First-principles data

[PBEsol] ordered Hf0.5Zr1.5Cu (P4mm, No. 99), on the lattice of HfZr3Au2: density of states within about 0.2 eV of the Fermi level = 0.651 states/eV per atom
[LAK] Ba1 O3 S1 (P21/m, No. 11), on the lattice of BaSeO3: theoretical band gap = 4.93 eV
[r2SCAN] Ga4 Mg1 (I4/m, No. 87): density of states within about 0.2 eV of the Fermi level = 0.399 states/eV per atom, Drude plasma energy (mean over directions) = 9.623 eV, Drude plasma energy (in the basal plane) = 9.446 eV, Drude plasma energy (along c) = 9.968 eV, resistivity times mean free path, ρλ (mean over directions) = 7.365 10⁻¹⁶ Ω m², resistivity times mean free path, ρλ (in the basal plane) = 7.449 10⁻¹⁶ Ω m²
[MACE-MPA-0 (machine-learned potential)] Al1 In1 Pd2 Pt2 Ti2 (P-4m2, No. 115) (remark: doubtful: it relaxed to a cell whose proportions differ from the given one's by over 8%): lowest optical phonon at the zone centre (negative if imaginary) = 60.60 cm⁻¹
[r2SCAN] AlN (F-43m), +3.6% shear strain between [001] and [110] (remark: without LO-TO splitting): top optical phonon = 678 cm-1; vs expt.: AlN (F-43m): highest zone-centre phonon = 646 cm⁻¹ (film, infrared spectroscopic ellipsometry)
[PBEsol+DMFT] S3 Se1 Sn1 V1 (P3m1, No. 156): largest lasting moment of a d shell in the paramagnet = 1.054 μB, largest instantaneous moment of a d shell = 1.961 μB, mass enhancement of the quasiparticles = 1.968
[r2SCAN] ordered LaSn0.25Ge0.75 (Cm, No. 8), -3% biaxial strain in the (010) plane, other dimensions held (remark: without LO-TO splitting): top optical phonon = 184 cm-1
[r2SCAN] L10 VRh: volume = 13.4 Å³/atom; vs expt.: volume = 13.58 Å³/atom (diffraction)